First-principles data

Compound & Symmetry & System & Functional & Result & observed \\
\hline
hexagonal ordered W$_{0.5}$Mo$_{0.5}$STe & P$\bar{6}$m2 & uniaxial strain ε = -1.5% along [1$\bar{1}$00] & LDA & volume 20 Å³/atom & - \\
K2GeF6 & P-3m1 & -1.5% uniaxial strain along [0001] & HSE06@PBE & calculated band gap E$_g$ 8.5 eV & - \\
3R-MoS2 & R3m & - & r²SCAN+rVV10 & volume 18 Å³/atom & volume 17.73 Å³/atom (diffraction) \\
tetragonal ordered Hf$_{0.5}$Ti$_{0.5}$O$_2$ & I$\bar{4}$m2 & at 20 gigapascals & LDA & volume 11 Å³/atom & - \\